Q: What does WC give for Mg2LuNbO6 (R3) (remark: doubtful)?
A: The hole mass (harmonic mean over directions) is 1.880 m_e.

Task: estimate the r2SCAN result for Zn3BeS4 (R3m) (uniaxial strain ∥ [1-100]: +2.4%, transverse dimensions constant) (remark: without LO-TO splitting).
Answer: top optical phonon 587 cm-1

Q: What does PBEsol give for GaCaH5 (P2_1) (+2% equibiaxial strain in (001))?
A: The volume is 10 Å³/atom.

Task: estimate the PBEsol result for In2Ti5Hf (Cmmm) (remark: doubtful: the average over energy may be far from the value at the Fermi level itself, and can even change the other way).
Answer: density of states within about 0.4 eV of the Fermi level 1.114 states/eV per atom

Task: estimate the HSE06 result for GaK4Br5 (I4) (+3% equibiaxial strain in (001)).
Answer: calculated smallest direct gap 4.470 eV

Task: estimate the PBEsol result for Ag2Te2Se (C2/m).
Answer: density of states within about 0.2 eV of the Fermi level 0.548 states/eV per atom, shear modulus (Hill average) 6.34 GPa, Young's modulus (Hill average) 18.39 GPa, Poisson's ratio (Hill average) 0.451, longitudinal speed of sound in a polycrystal 3.128 km/s and transverse speed of sound in a polycrystal 0.936 km/s

Task: estimate the PET-OMat-S (machine-learned potential) result for AuBa2As (Fm-3m).
Answer: lowest optical phonon at the zone centre (negative if imaginary) 52.34 cm⁻¹

Task: estimate the r2SCAN result for Cu2ScMg (Fm-3m).
Answer: bulk modulus 88 GPa

Q: What does HSE06 give for AgFrF5 (C2/m) (+1% equibiaxial strain in (010))?
A: The volume is 20 Å³/atom.

Task: estimate the PET-OMat-S (machine-learned potential) result for HfNbN2 (Pmma).
Answer: volume 11 Å³/atom

Q: What does PET-OMAD-S (machine-learned potential) give for RuTaAs (F-43m) (remark: without LO-TO splitting)?
A: The top optical phonon is 222 cm-1.

Task: estimate the PET-OMat-S (machine-learned potential) result for marcasite FeS2.
Answer: mean lattice thermal conductivity at 300 K 59.68 W/(m K) and mean lattice thermal conductivity at 300 K with a single isotope of each element 64.74 W/(m K)
As measured, FeS2 (Pa-3) has a thermal conductivity of 47.8 W/(m K) (single crystal, 295 K).

Q: What does MACE-MPA-0+D3(BJ) (machine-learned potential) give for yellow HgI2 (Cmc2_1) (under 0.5 GPa)?
A: The lowest optical phonon at the zone centre (negative if imaginary) is 13.57 cm⁻¹.

Q: What does HSE06 give for Mg5S4Te (I-4m2) (-1% equibiaxial strain in (001))?
A: The calculated band gap is 2.4 eV.

Task: estimate the PBEsol result for Sn5Si3 (Cm).
Answer: energy of formation 0.1 eV/atom

Q: What does SevenNet-l3i5+D3(BJ) (machine-learned potential) give for As2Se3 (P-3m1) (+1.6% biaxial strain in the (0001) plane)?
A: The energy relative to the unstrained cell is 3.153 meV/atom and the mean in-plane stress, positive in tension is 1.329 GPa.